Within PBEsol+SOC, Fe2InS2 (space group I4/mmm) is found to have a calculated Eg of 0.00 eV.

Within PBEsol+U, PdErAsP (space group P4/nmm) (remark: doubtful: the run may have ended in a false, metastable or unconverged electronic or spin state) is found to have a N(E) within ~0.4 eV of EF of 1.096 states/eV per atom, a spin polarization P close to the Fermi level of -45.26 % and a largest local magnetic moment (spin contribution) of 2.264 μ_B.

Within RPA@r²SCAN, CsSbTe2 (space group R3m) is found to have a ΔHf of -0.58 eV/atom.

Experiment gives ZrO2 (P21/c) a volume of 11.74 Å³/atom (diffraction). anatase-type ZrO2 (space group I41/amd) was studied in WC, where its mean atomic volume equals 14.1 A^3/atom.

Within HISS, MgCdCo2Ni2In2 (space group P-4m2) (1 + 1 superlattice) is found to have a calculated Eg of 0.00 eV.

Within HSE06, SnZnAsP (space group I2_12_12_1) (periodic 1/1 multilayer) is found to have a density of 5.007 g/cc, a mean NN distance of 2.454 Å, a lattice constant a of 5.754 Å, a unit cell dimension b of 5.780 Å, a c-axis lattice parameter of 11.56 Å and an average distance from P to its 4 nearest neighbors of 2.468 Å.

A sheet of CaMgSbI (two layers, turned 180°, I over I) was studied in PET-OMat-S+D3(BJ) (machine-learned potential), where its interlayer binding energy of the bilayer equals 0.129 J m-2.

ordered Ba0.5Sr0.5Mg2CuIn (space group P4mm) (periodic 1/1 multilayer) was studied in PBEsol, where its density equals 4.464 g/cc, its mean NN distance equals 2.851 Å, its lattice constant a equals 4.528 Å, its c-axis lattice parameter equals 12.32 Å, its average distance from Ba to its 16 nearest neighbors equals 3.671 Å and its average distance from Sr to its 16 nearest neighbors equals 3.618 Å.